bcc Fe [Im3̄m, #229] | SevenNet-0 (machine-learned potential) | cell volume per atom: 11.5 Å^3/atom; vs experimental value: volume 11.64 Å³/atom (10 K, diffraction)
Se₅Te₄ [P1, #1], P1 order with 44% unlike pairs | GGA-PBEsol | cell volume per atom: 27.8 Å^3/atom
HfMoN₂W₂ [P4mm, #99] | rSCAN | density of states within about 0.2 eV of the Fermi energy: 0.301 states/eV per atom
PtS₂Se₂Sn, free-standing 2D crystal | GGA-PBEsol | computed Eg^dir: 1.196 eV
GeO₇SiY₂ [Cm, #8], +1.5% uniaxial strain along [001] | HSE06@PBE | computed Eg^dir: 6.167 eV
Ga₄NP₃ [P4̄m2, #115], +4.5% shear strain between [100] and [001] | rev-vdW-DF2 | conduction-band effective mass: 0.07 mₑ
CeZr [R3̄m, #166] | GGA-PBEsol | density of states within about 0.2 eV of the Fermi energy: 2.405 states/eV per atom | mean Fermi speed: 2.700 10⁵ m/s
GaAlAsSb [R3m] | GW (G0W0 from PBE) | computed energy band gap: 0.94 eV
BeSe [P63/mmc] | GGA-PBE | computed Eg^dir: 2.457 eV; vs experimental value: BeSe (zincblende, F-43m): smallest direct gap 5.5 eV (direct gap at zone centre)
MoN [P6₃/mmc, #194], +1.6% uniaxial strain along [0001] | GGA-PBEsol | computed energy band gap: 0.00 eV; vs experimental value: unstrained MoN (phase not stated): band gap 0 eV (a metal, no gap)
GeSi₅ [P3m1, #156] | GGA-PBE | cell volume per atom: 20.9 Å^3/atom
FeGe₂SeTe₂ [P3m1, #156] | GGA-PBEsol (remark: not the ground state) | magnetic moment per atom: 0.55 μB per atom
cubic CTi | PBEsol+SOC | density of states within about 0.2 eV of the Fermi energy: 0.153 states/eV per atom | mean Fermi speed: 5.480 10⁵ m/s
Al₂CoCu [R3m, #160] | GGA-PBE | cell volume per atom: 13.5 Å^3/atom
As₂Mg₄O₉ [P3̄, #147], P-3 order with 25% unlike pairs | r²SCAN (remark: doubtful: it includes the strain energy of another functional's geometry) | energy relative to the P3̄c1 ordering with 50% unlike pairs: 379.3 meV atom⁻¹
CrGe₂La [Cmcm, #63] | GGA-PBE (remark: doubtful: it includes the strain energy of another functional's geometry) | formation enthalpy: -0.41 eV/atom
GeS₂Sn [Pmc2₁, #26] | r²SCAN | conduction-band effective mass: 0.33 mₑ
alpha-OSn | GGA-PBEsol | density of states within about 0.2 eV of the Fermi energy: 0.039 states/eV per atom
rutile TiO2 [P42/mnm], +0.5% biaxial strain in the (001) plane | GFN1-xTB (tight binding) | computed Eg^dir: 1.505 eV; vs experimental value: unstrained TiO2 (rutile, P42/mnm): smallest direct gap 3.2 eV
15R-SiC [R3m], +0.5% biaxial strain in the (0001) plane | HSE | computed energy band gap: 2.88 eV; vs experimental value: unstrained SiC (15R, R3m): band gap 3.0 eV (indirect)
WMo2S6 [P3m1], -2% uniaxial strain along [11-20] | PET-OMAD-S+D3(BJ) (machine-learned potential) | cell volume per atom: 16.1 Å^3/atom
AlGaInN₃ [P3m1, #156] | LDA (remark: doubtful) | harmonic average of the effective mass of holes over crystal directions: 0.377 mₑ
Sr2AlTaO6 [P4/mmm], +1% biaxial strain in the (001) plane | GGA-PBEsol (remark: doubtful) | conduction-band effective mass: 0.40 mₑ
As₂GaIn₃P₂ [Cm, #8], +1% uniaxial strain along [010] | MACE-MPA-0 (machine-learned potential) | strain-induced change in total energy: 0.575 meV atom⁻¹ | uniaxial normal stress (compression negative): 0.689 GPa